PBEsol+D3(BJ) gives Te (Pm-3m) (at 1.5 GPa) an average volume per atom of 29.3 Å3/atom. Measurements on Te (P3221) at ambient pressure find a volume of 33.77 Å³/atom (diffraction).

DFT (PBEsol) gives B1 UAs a cell parameter a of 5.685 angstrom, a ρ of 11.31 g/cm3 and a nearest-neighbor distance averaged over all atoms of 2.842 angstrom. Experimentally, UAs (Fm-3m) has a = 5.779 Å (300 K) and a density of 10.81 g/cm³ (NaCl type).

r²SCAN+D3(BJ) gives Sr2TeI2 (P-3m1) a formation energy per atom of -2.14 eV atom⁻¹.

HSEsol gives Nb5Ge3 (I4/mcm) (at 10 GPa) an average volume per atom of 15.6 Å3/atom.

hybrid DFT (HSE06) gives monoclinic PbSn4SiN2 (P2/m, #10) a calculated band gap of 0.00 eV.

DFT (r2SCAN) predicts that orthorhombic Sn2MgO3 (tin magnesium oxide) (Pmn21, #31) (+2% (001) biaxial strain, out-of-plane dimension fixed) has a hole effective mass (harmonic mean over directions) of 0.681 m_0, a median of the energy distribution of optical transitions of 4.547 eV, an energy relative to the unstrained structure of 2.781 meV atom⁻¹ and an average in-plane stress (tensile positive) of 1.379 GPa.

DFT (LDA) gives 15R-SiC (uniaxially strained by +1.6% along [1-100], zero transverse strain) a hole effective mass (harmonic mean over directions) of 0.594 m_0. In the lab, SiC (6H, P63mc) shows a hole mass of 1 m_e (p-type, Hall measurements).

MACE-MPA-0 (machine-learned potential) predicts that MoCrPt6 (P4/mmm) (+3% biaxial strain in the (100) plane) has an energy relative to the unstrained structure of 25.41 meV atom⁻¹ and an average in-plane stress (tensile positive) of 8.113 GPa.

MACE-MPA-0 (machine-learned potential) predicts that Pt6CoSi7 (P4/mmm) (remark: doubtful: it relaxed to a cell whose proportions differ from the given one's by over 8%) has a lowest zone-center optical phonon frequency (negative if imaginary) of -75.36 cm^-1.

LAK predicts that cubic Mn-Co-Sn compound Mn2CoSn (F-43m, #216) has a magnetization M of 2.25 μB/atom. When it is measured, the saturation moment per atom is 0.745 μB (polycrystal, 5 K, SQUID).

hybrid DFT (HSE06) predicts that delafossite GaCuO2 (R-3m, #166) (+1.5% uniaxial deformation along [11-20]) (remark: doubtful: two programs disagree under PBEsol) has a hole effective mass (harmonic mean over directions) of 2.051 m_0.

DFT (PBEsol) gives monoclinic Zn3HgSe4 (zinc mercury selenide) (Cm, #8) a formation energy per atom of -0.53 eV atom⁻¹.

DFT (PBEsol) gives monoclinic Cu3AsCl3 (Pm, #6) a lowest zone-center optical phonon frequency (negative if imaginary) of 45.04 cm^-1.

DFT (PBEsol) gives V3Te4 (C2/m) (+3% shear strain between [100] and [010]) a magnetization M of 0.29 μB/atom.

hybrid DFT (HSE06) predicts that monoclinic MgSn2PbTe4 (magnesium tin lead telluride) (P2/m, #10) has a calculated lowest direct band-gap energy E_dir of 0.662 eV.

r²SCAN+rVV10+SOC gives Pb6H18F2N2Pd (C2/m) a hole effective mass (harmonic mean over directions) of 0.662 m_0.

r²SCAN+D3(BJ) gives C4H6N4O4 (R-3) (at 4 GPa) a cell parameter a of 22.57 angstrom, a c-axis length of 5.777 angstrom, a ρ of 2.041 g/cm3, a nearest-neighbor distance averaged over all atoms of 1.122 angstrom, a smallest first-neighbour distance of oxygen of 1.032 angstrom and a longest O–X distance (X = first-shell neighbor) of 1.258 angstrom. Measurements on C4H6N4O4 (R-3) at ambient pressure find a = 23.093, c = 6.603 Å (293 K, diffraction).

DFT (r2SCAN) predicts that tetragonal PbHfO3 (lead hafnium oxide) (P4mm, #99) has an average volume per atom of 14.1 Å3/atom. When PbHfO3 (Pbam) is measured, the volume is 14.12 Å³/atom (diffraction).

rSCAN predicts that orthorhombic Cd2SeS (Pmc21, #26) has a hole effective mass (harmonic mean over directions) of 0.343 m_0 and a median of the energy distribution of optical transitions of 5.566 eV.

PET-OMat-S (machine-learned potential) gives tetragonal Pb2TeS (P4/mmm, #123) an average volume per atom of 31.5 Å3/atom.

r²SCAN+rVV10 gives a sheet of OsReO6 an electronic DOS in a window of about ±0.2 eV centered on the Fermi energy of 0.270 states/eV per atom, a spin polarization around the Fermi energy of 26.64 % and a maximum local spin moment of 0.677 Bohr magnetons.

DFT (LDA) predicts that Zr2PdZn (Fm-3m) (remark: doubtful: it includes the strain energy of another functional's geometry) has a formation energy per atom of -0.38 eV atom⁻¹.

mBEEF gives CrIn (Fd-3m) an average volume per atom of 19.0 Å3/atom.

PET-OMAD-S (machine-learned potential) gives orthorhombic Ca2LaCuSe4 (calcium lanthanum copper selenide) (Cmmm, #65) a bulk modulus B of 49 GPa.

MACE-MPA-0 (machine-learned potential) predicts that cubic inverse perovskite Ca3GeO (under 3 GPa pressure) has an average volume per atom of 20.9 Å3/atom. When Ca3GeO (Pm-3m) at ambient pressure is measured, the volume is 21.14 Å³/atom (diffraction).

DFT (PBEsol) predicts that trigonal Cs2NaMnH6 (cesium sodium manganese hydride) (P-3m1, #164) (magnetic ordering: 120° spiral) has a magnetization M of 0.00 μB/atom.

MACE-MPA-0 (machine-learned potential) gives cubic Cr-Sn compound Cr7Sn (Pm-3, #200) an aggregate compressional wave velocity VP of 6.077 km/s, a S-wave velocity of the polycrystalline material of 3.080 km/s and a Debye temperature (elastic) of 441.8 K.

DFT (PBEsol) predicts that monoclinic BaAu2BiSb (barium gold bismuth antimonide) (P21/m, #11) has an average volume per atom of 26.8 Å3/atom.

hybrid DFT (HSE06) gives trigonal CSe2 (P-3m1, #164) (remark: doubtful: it includes the strain energy of another functional's geometry) an energy difference ΔE with respect to the Pbcn phase of 881.9 meV atom⁻¹.

LDA+SOC gives tetragonal Ta-Ag compound Ta3Ag2 (I4/mmm, #139) a calculated band gap of 0.00 eV.

DFT (r2SCAN) gives rhombohedral Hg3Zn2SSe4 (R3m, #160) an average volume per atom of 26.1 Å3/atom.

PET-OMat-S (machine-learned potential) predicts that monoclinic AgNiI4 (silver nickel iodide) (C2, #5) (remark: doubtful) has a polycrystalline shear modulus in the Voigt-Reuss-Hill approximation of 3.70 GPa, a polycrystalline Young's modulus (Hill) of 9.20 GPa, a highest zone-center phonon frequency of the computed cell of 217.8 cm^-1, a Poisson's ratio (Voigt–Reuss–Hill average) of 0.244, an aggregate compressional wave velocity VP of 1.524 km/s and a S-wave velocity of the polycrystalline material of 0.886 km/s.